{"compound": "SrO2", "space_group": "Pnma", "system": "+0.5% biaxial strain in the (010) plane", "lab value": "unstrained SrO2 (I4/mmm): volume 13.76 Å³/atom (diffraction)", "method": "DFT-PBEsol", "volume per atom [Å³/atom]": 17.1}
{"compound": "Zr2TiSn2Se10", "space_group": "P3m1", "method": "HSE06+D3", "calculated band gap [eV]": 0.85}
{"compound": "Tb2Ba3O5Cl2", "space_group": "I4/mmm", "method": "HSEsol", "magnetic moment per atom [μB per atom]": 1.00}
{"compound": "Hg5ZnSe3Te3", "space_group": "P3m1", "method": "Stillinger-Weber (force field)", "lowest optical phonon frequency at Γ (imaginary shown as negative) [cm-1]": 21.09}
{"compound": "HfPtSe3Te", "space_group": "Cm", "system": "at 1.5 GPa", "method": "r²SCAN+rVV10", "cell parameter a [Å]": 13.95, "b-axis lattice constant [Å]": 3.714, "c [Å]": 6.238, "ρ [g/cm³]": 8.425, "mean NN distance [Å]": 2.567, "⟨dNN⟩ (Hf site, 8-fold coordination) [Å]": 2.844}
{"compound": "SnFr2H6", "space_group": "P-3m1", "method": "DFT-PBEsol", "elastic-constant Debye temperature TD [K]": 171.4}
{"compound": "Pt4SiGe3", "space_group": "Pm", "method": "MACE-MPA-0 (machine-learned potential)", "remark": "without LO-TO splitting", "highest optical phonon frequency at Γ [cm-1]": 338}
{"compound": "stannite-type ZnCu2SiTe4", "system": "-3% uniaxial strain along [110]", "method": "DFT-PBEsol", "volume per atom [Å³/atom]": 25.8}
{"compound": "Mg5FeNi2O8", "space_group": "P4/mmm", "method": "DFT-PBEsol", "remark": "not the ground state", "heat of formation [eV per atom]": -1.96}
{"compound": "Zn3Cd3Se5Te", "space_group": "P3m1", "method": "MS-PBEl", "heat of formation [eV per atom]": -0.56}
{"compound": "BiSnCu", "space_group": "P-43m", "method": "PET-OMat-S (machine-learned potential)", "polycrystalline longitudinal sound velocity [km s⁻¹]": 2.786, "polycrystalline transverse sound velocity [km s⁻¹]": 1.035, "elastic-constant Debye temperature TD [K]": 119.7}
{"compound": "Al5As3Se3", "space_group": "Pmm2", "system": "at 1 GPa", "method": "DFT-r2SCAN", "volume per atom [Å³/atom]": 23.6}
{"compound": "TiCuLa3S7", "space_group": "P63", "method": "DFT-r2SCAN", "volume per atom [Å³/atom]": 23.1}
{"compound": "InBPAs", "space_group": "Pmn21", "method": "DFT-PBEsol", "K0 [GPa]": 90}
{"compound": "SnTi2N", "space_group": "P63/mmc", "system": "-2% biaxial strain in the (0001) plane", "method": "PET-MAD-S 1.6 (machine-learned potential)", "volume per atom [Å³/atom]": 14.1}
{"compound": "Sn6V2Nb", "space_group": "C222", "method": "PET-OMat-S (machine-learned potential)", "K0 [GPa]": 94}
{"compound": "NiPt6Mn", "space_group": "P4/mmm", "method": "DFT-HSE06", "calculated band gap [eV]": 0.00}
{"compound": "CoAuS2", "space_group": "P63/mmc", "method": "B3PW91", "calculated direct band gap [eV]": 2.593}
{"compound": "YPtP", "space_group": "P-6m2", "method": "PET-OMat-S (machine-learned potential)", "volume per atom [Å³/atom]": 19.2}
{"compound": "Nb3VCr2Co2", "space_group": "Fmm2", "method": "DFT-r2SCAN", "cell parameter a [Å]": 6.078, "b-axis lattice constant [Å]": 6.079, "c [Å]": 11.91, "ρ [g/cm³]": 8.322, "mean NN distance [Å]": 2.581}
{"compound": "LaCe2Sn3Bi6", "space_group": "C2/m", "system": "+3% uniaxial strain along [010]", "method": "MACE-MPA-0 (machine-learned potential)", "volume per atom [Å³/atom]": 29.7}
{"compound": "NpAu2Si2", "space_group": "I4/mmm", "lab value": "a = 4.248, c = 10.221 Å (diffraction)", "method": "DFT-PBEsol", "cell parameter a [Å]": 4.155, "c [Å]": 10.35, "ρ [g/cm³]": 12.77, "mean NN distance [Å]": 2.555}
{"compound": "VRu2Zn", "space_group": "Fm-3m", "method": "DFT-PBEsol", "stiffness matrix element C44 [GPa]": 124.5, "isotropic Poisson ratio (VRH)": 0.344, "polycrystalline longitudinal sound velocity [km s⁻¹]": 6.064, "polycrystalline transverse sound velocity [km s⁻¹]": 2.960, "elastic-constant Debye temperature TD [K]": 420.3}
{"compound": "K2HgSiSe4", "space_group": "I-42m", "method": "DFT-PBEsol", "hole conductivity effective mass (directional harmonic mean) [m0]": 1.024, "isotropic shear modulus μ (Hill approximation) [GPa]": 11.23, "modulus of elasticity (Hill average) [GPa]": 29.10, "stiffness matrix element C11 [GPa]": 39.29, "stiffness matrix element C12 [GPa]": 14.38}